Calculated properties

Formula & Space group & Case & Theory & Remark & Result & measured \\
\hline
MoOS & No. 129 & - & PBEsol+U & doubtful: it relaxed to a cell whose proportions differ from the given one's by over 8% & DOS near E_F (about ±0.2 eV) 0.287 states/eV per atom & - \\
Ag3Sb & No. 221 & 10 GPa & DFT (LDA) & - & DOS near E_F (about ±0.2 eV) 0.269 states/eV per atom & - \\
WGa4 & Immm & - & DFT-PBE & - & DOS near E_F (about ±0.2 eV) 0.309 states/eV per atom & - \\
MnCo2Ge & Fm-3m & on the lattice of MnCo2Si & WC & - & DOS near E_F (about ±0.2 eV) 0.300 states/eV per atom; mean magnitude of the group velocity on the Fermi surface 5.284 10⁵ m/s; spin polarization around the Fermi energy 95.90 %; maximum local spin moment 2.872 Bohr magnetons & unstrained MnCo2Ge (Fm-3m): ordered moment = 3.25 μB (for Mn, XMCD) \\
HgPbO2 & No. 51 & constrained to the PbCdO2 lattice & PBE+D3(BJ) & - & DOS near E_F (about ±0.2 eV) 0.209 states/eV per atom & - \\
CrNbCN & No. 156 & +3% (11-20) biaxial strain & DFT-r2SCAN & - & DOS near E_F (about ±0.2 eV) 0.137 states/eV per atom; E_strain 35.76 meV/atom; average in-plane normal stress (+ tensile, − compressive) 19.35 GPa & - \\
TiTaSiGe & Pmmm & -3% biaxial strain in the (010) plane, other dimensions held & DFT-PBE & - & DOS near E_F (about ±0.2 eV) 0.438 states/eV per atom; E_strain 42.52 meV/atom; average in-plane normal stress (+ tensile, − compressive) -15.27 GPa & - \\
L11 PdPt & No. 166 & 3 GPa & DFT-PBEsol & - & DOS near E_F (about ±0.2 eV) 1.828 states/eV per atom; mean magnitude of the group velocity on the Fermi surface 3.543 10⁵ m/s & - \\
CuPtZr2 & No. 123 & - & DFT-PBEsol & - & DOS near E_F (about ±0.2 eV) 0.894 states/eV per atom; mean magnitude of the group velocity on the Fermi surface 3.759 10⁵ m/s & - \\
Pb3Ge5 & No. 25 & - & DFT-PBEsol & - & DOS near E_F (about ±0.2 eV) 0.199 states/eV per atom & - \\
Mn2CO & No. 187 & - & DFT-PBE & doubtful & DOS near E_F (about ±0.2 eV) 0.242 states/eV per atom; spin polarization around the Fermi energy -53.04 % & - \\
ZrTa3C4 & No. 65 & constrained to the Ta3TiC4 lattice & DFT-r2SCAN & - & DOS near E_F (about ±0.2 eV) 0.277 states/eV per atom & - \\